Computed values

With GGA-PBE, we obtain for GaAlO3 in Cm (+1% uniaxial strain parallel to [010]) a longest O bond length in the first coordination shell of 2.087 angstrom and a mean lateral strain ε_lat of -0.245 %.

With GGA-PBE, we obtain for GaSn in Pm-3m a ΔHf of 0.06 eV per atom.

With GGA-PBE, we obtain for an ultrathin sheet of HfTaTe4 an a of 3.819 angstrom, a cell parameter along the b axis of 6.630 angstrom, an average nearest-neighbor distance ⟨dNN⟩ of 2.835 angstrom, a height difference Δz between the highest and lowest atoms of 3.632 angstrom, a minimum first-shell distance around Hf of 2.872 angstrom and a longest Hf bond length in the first coordination shell of 2.873 angstrom.

Calculations on ZrTi3O8 in Cm with GGA-PBE yield an average volume per atom of 12.9 A^3/atom.

Calculations on SrCrFeO4 in Cmc21 with r²SCAN yield a maximum local spin moment of 3.830 μ_B.

Calculations on NaSrIn3P4 in P-43m with MACE-MPA-0+D3(BJ) (machine-learned potential) yield a vL (polycrystal) of 4.146 km s⁻¹, a speed of sound (shear waves, polycrystal) of 1.654 km s⁻¹ and a Debye temperature ΘD from the average sound velocity of 185.1 K.

With LDA, we obtain for La3FeAl2O9 in P4/mmm (at 4 GPa) (remark: doubtful: the k-mesh, or the interpolation on it, may be too coarse) a total magnetic moment per atom of 0.17 μB per atom.

Calculations on Ta4VC5 in R-3m with SevenNet-l3i5 (machine-learned potential) yield an elastic constant C44 of 202.7 GPa.

With GFN1-xTB (tight binding), we obtain for zinc-blende AlP in F-43m a calculated Vickers hardness (empirical relation) of 5.719 GPa, a vL (polycrystal) of 7.318 km s⁻¹, a speed of sound (shear waves, polycrystal) of 4.114 km s⁻¹ and a Debye temperature ΘD from the average sound velocity of 490.1 K. In experiments on it, the microindentation hardness is 5.5 GPa and the Debye temperature is 687 K (300 K).

With SevenNet-0 (machine-learned potential), we obtain for CuPt-ordered GaAlAs2 in R3m an average volume per atom of 23.6 A^3/atom.

With SevenNet-l3i5 (machine-learned potential), we obtain for Hf2PtNiSi4 in Pm an average volume per atom of 16.3 A^3/atom.

Calculations on In4O4SeS in P-6m2 (-1% (0001) biaxial strain) with PBE0 yield a calculated band gap of 0.63 eV.

Calculations on ZrNiSi2 in Pmn21 (uniaxial ε_[001] = +3%, ε⊥ = 0) with PET-OMat-S (machine-learned potential) yield a strain energy per atom of 6.777 meV per atom and a σ_uniaxial (tensile > 0) of 4.869 GPa.

With PBE+U, we obtain for KTlMnO2 in Ama2 a ΔHf of -1.34 eV per atom.

Calculations on MgCdZn3O5 in R3m with GGA-PBE yield an a of 3.325 angstrom, a c lattice constant of 41.34 angstrom, a calculated density of 5.197 g/cm3, an average nearest-neighbor distance ⟨dNN⟩ of 2.010 angstrom, a minimum first-shell distance around Cd of 2.179 angstrom and a longest Cd bond length in the first coordination shell of 2.232 angstrom.

Calculations on E-phase TiNiSi (at 6 GPa) with GGA-PBE yield a DOS near EF (about ±0.4 eV) of 0.528 states/eV per atom.

With LDA, we obtain for MnFe3Ge8 in C222 (-2% uniaxial strain parallel to [010]) an a of 4.876 angstrom, a cell parameter along the b axis of 7.975 angstrom, a c lattice constant of 8.180 angstrom, a calculated density of 8.389 g/cm3, an average nearest-neighbor distance ⟨dNN⟩ of 2.461 angstrom and a minimum first-shell distance around Ge of 2.457 angstrom.

Calculations on B1 ZnO (-0.8% (001) biaxial strain) with rigid-ion Morse (force field) yield an average volume per atom of 9.0 A^3/atom. Experiment gives unstrained ZnO (P63mc) a volume of 11.90 Å³/atom (293 K, diffraction).

Calculations on Sn4S2SeTe in Pmm2 with GGA-PBE (remark: doubtful: the gap is so narrow that the bands may be inverted) yield a conduction-band effective mass of 0.10 mₑ.

With GGA-PBEsol, we obtain for an ultrathin sheet of SnMgO2 (remark: doubtful) an ionization energy of 3.82 eV.

With GGA-PBE, we obtain for Ti2IrPdSi4 in Pm (-0.75% uniaxial strain parallel to [010]) a DOS near EF (about ±0.2 eV) of 0.564 states/eV per atom, a strain energy per atom of 0.299 meV per atom and a σ_uniaxial (tensile > 0) of -0.783 GPa.

With GGA-PBE, we obtain for GaNbO4 in Cmmm ((001) plane strained biaxially by +1.5%, remaining dimensions unchanged) an average nearest-neighbor distance ⟨dNN⟩ of 2.003 angstrom, a minimum first-shell distance around O of 2.001 angstrom and a longest O bond length in the first coordination shell of 2.148 angstrom.

Calculations on Sn2S3Se in P3m1 (-0.5% (0001) biaxial strain) with GW (G0W0@LDA) yield a calculated band gap of 0.86 eV.

Calculations on MgZnSi2O6 in Cm (+1% uniaxial strain parallel to [010]) with rigid-ion Morse (force field) yield a strain energy per atom of 0.920 meV per atom and a σ_uniaxial (tensile > 0) of 2.915 GPa.